According to rev-vdW-DF2, HgP2 (space group P6_3/mmc) (+3% biaxial strain in the (0001) plane) has a V/N of 23.1 Å3/atom.
According to PET-OMAD-S (machine-learned potential), Ca2Ga2O5 (space group Ima2) has a V/N of 12.0 Å3/atom.
According to SevenNet-l3i5 (machine-learned potential), Ti2NbCo6Ni3 (space group R3m) has a V/N of 11.8 Å3/atom.
At the DFT-PBEsol level, HfNi2Ru4Zn (space group Amm2) (-1.5% biaxial strain in the (001) plane) shows a V/N of 13.3 Å3/atom.
According to Stillinger-Weber (force field), HgZn5S5Se (space group P3m1) (-1.6% uniaxial strain along [0001]) has a V/N of 21.1 Å3/atom.
At the DFT-PBEsol level, Ac2O3 (space group P-3m1) (-3% biaxial strain in the (0001) plane) shows a V/N of 17.4 Å3/atom. In the lab, unstrained Ac2O3 (P-3m1) shows a volume of 18.16 Å³/atom (diffraction).
At the SevenNet-0 (machine-learned potential) level, cubic SrWO3 shows a V/N of 13.8 Å3/atom.
According to hybrid DFT (HSE06), CsCuAs (space group C2/m) (-1% biaxial strain in the (100) plane) has a V/N of 31.7 Å3/atom.
According to DFT (r2SCAN), CaTiIrAl (space group P-42m) has a V/N of 17.0 Å3/atom.
At the DFT-PBEsol level, Mg2AlBiO6 (space group R3) (+0.8% biaxial strain in the (0001) plane) shows a V/N of 10.8 Å3/atom.
At the DFT (r2SCAN) level, Au2GaSe3 (space group Cc) shows a V/N of 24.9 Å3/atom.
At the PET-OMat-S (machine-learned potential) level, cubic double perovskite Sr2CrReO6 shows a V/N of 12.4 Å3/atom.
According to PET-OMat-S (machine-learned potential), CsNaMnCl4Br2 (space group I-4m2) has a V/N of 30.3 Å3/atom.
At the DFT-PBEsol level, Ga6AlPSb6 (space group Imm2) (-1% biaxial strain in the (001) plane) shows a V/N of 26.9 Å3/atom.
According to rev-vdW-DF2, BaB2F8 (space group P-3m1) has a V/N of 13.9 Å3/atom. As measured, BaB2F8 (C2/m) has a volume of 12.61 Å³/atom (200 K, diffraction).
According to DFT (r2SCAN), NbCu3 (space group Fm-3m) has a V/N of 13.1 Å3/atom.
At the hybrid DFT (HSE06) level, Rh7Ag (space group Fm-3m) (-2.4% biaxial strain in the (001) plane) shows a V/N of 13.6 Å3/atom.
According to DFT (r2SCAN), Mo2NbGe2 (space group P4/mbm) has a V/N of 15.7 Å3/atom.
According to DFT (r2SCAN), CoNi3Cu4 (space group Cmm2) has a V/N of 11.0 Å3/atom.
According to DFT (r2SCAN), Li3VO4 (space group C2/m) has a V/N of 8.2 Å3/atom. Measurements on Li3VO4 (Pmn21) find a volume of 10.65 Å³/atom (diffraction).
According to DFT-PBEsol, GeSe2 (space group I-42d) (at 4 GPa) has a V/N of 23.0 Å3/atom.
At the DFT-PBEsol level, In4AsSb3 (space group I-42m) shows a V/N of 32.9 Å3/atom.
At the BEEF-vdW level, YTaN2O (space group P4mm) shows a V/N of 14.5 Å3/atom.
At the DFT-PBEsol level, InCuAl2O4 (space group P-6m2) (-2.25% uniaxial strain along [11-20]) shows a V/N of 10.7 Å3/atom.